Task: estimate the r2SCAN+rVV10 result for BaLa2Mo2O3N4 [#139].
Answer: mean atomic volume 13.7 Å^3/atom

Q: What does DFT-HSE06 give for Ba3Nb2O8 [C2/c]?
A: The mean atomic volume is 17.5 Å^3/atom.
When Ba3Nb2O8 (R-3m) is measured, the volume is 17.29 Å³/atom (diffraction).

Q: What does r2SCAN+rVV10 give for CsU2Se6 [#71]?
A: The mean atomic volume is 29.5 Å^3/atom.

Task: estimate the r2SCAN+rVV10 result for Sr3AsN [#62].
Answer: mean atomic volume 26.0 Å^3/atom

Q: What does r2SCANh give for Na2WO4 [Fd-3m]?
A: The mean atomic volume is 13.3 Å^3/atom.
Experiment gives Na2WO4 (Fd-3m) a volume of 13.59 Å³/atom (298 K, diffraction).

Task: estimate the r2SCAN+rVV10 result for Na3LuI6 [#5].
Answer: mean atomic volume 36.7 Å^3/atom

Task: estimate the DFT-r2SCAN result for YbMnSi [#129].
Answer: mean atomic volume 19.5 Å^3/atom
Measurements on YbMnSi (Pnma) find a volume of 17.87 Å³/atom (diffraction).

Q: What does r2SCAN+U give for Ba3Fe2O7 [#64]?
A: The mean atomic volume is 14.1 Å^3/atom.

Task: estimate the DFT-PBE result for SrGa2Se4 [#125].
Answer: mean atomic volume 27.7 Å^3/atom

Q: What does r2SCAN+rVV10 give for Si4BiAs5 [#164]?
A: The mean atomic volume is 24.6 Å^3/atom.

Task: estimate the DFT-PBE result for CeRe4P2 [#65].
Answer: mean atomic volume 16.2 Å^3/atom

Q: What does DFT-r2SCAN give for YPt2Be2 [#70]?
A: The mean atomic volume is 16.1 Å^3/atom.

Q: What does optB86b-vdW give for GeAs4Te7 [#156]?
A: The mean atomic volume is 27.4 Å^3/atom.

Task: estimate the DFT-HSE06 result for CO2-V.
Answer: mean atomic volume 7.5 Å^3/atom
When CO2 (Pa-3) is measured, the volume is 14.82 Å³/atom (150 K, diffraction).

Q: What does DFT-r2SCAN give for Mn2ZnAl [#225]?
A: The mean atomic volume is 14.1 Å^3/atom.

Q: What does DFT-r2SCAN give for Co5Pd4H [#139]?
A: The mean atomic volume is 11.9 Å^3/atom.